## PtNiCuAl3 (space group P3m1), -1.2% uniaxial strain along [1-100]
MACE-MPA-0 (machine-learned potential) results
volume: 13.2 Å³/atom

## Al2GaInAsPSb2 (space group No. 1)
r2SCANh results
volume: 26.4 Å³/atom

## AgLaBaS2Se (space group No. 63)
DFT-PBEsol results
volume: 26.5 Å³/atom

## HfV2Al4 (space group I4/mmm)
hybrid DFT (HSE06) results
volume: 15.5 Å³/atom

## InAl2Y6Cd3 (space group No. 71)
HSE12s results
volume: 25.5 Å³/atom

## Cd2ZnSe3 (space group Imm2)
MACE-MPA-0 (machine-learned potential) results
volume: 27.9 Å³/atom

## PbCsBr3 (space group No. 167), (0001) plane strained biaxially by -1.5%
DFT (LDA) results
volume: 37.2 Å³/atom
experiment: unstrained PbCsBr3 (Pnma): volume = 39.66 Å³/atom (293 K, diffraction)

## CdNi2Ga (space group P4/mmm)
DFT (r2SCAN) results
volume: 13.3 Å³/atom

## Pb2AuNi (space group No. 164), (10-10) plane strained biaxially by -3.6%
DFT (r2SCAN) results
volume: 21.3 Å³/atom

## ilmenite SnCdO3 (space group No. 148)
DFT (r2SCAN) results
volume: 13.1 Å³/atom

## Lu3C2 (space group P-3m1)
DFT-PBEsol results
volume: 18.2 Å³/atom

## V2Sn (space group I4/mmm), -1% biaxial strain in the (100) plane
hybrid DFT (HSE06) results
volume: 15.3 Å³/atom

## ScTe (space group P-6m2)
DFT-PBEsol results
volume: 24.4 Å³/atom
experiment: ScTe (P63/mmc): volume = 24.71 Å³/atom (293 K, diffraction)

## NiIrMo2 (space group No. 47)
DFT-PBEsol results
volume: 13.7 Å³/atom

## GaSrH5 (space group No. 4)
DFT (r2SCAN) results
volume: 12.1 Å³/atom

## NbMo2 (space group Fmmm)
DFT (LDA) results
volume: 15.7 Å³/atom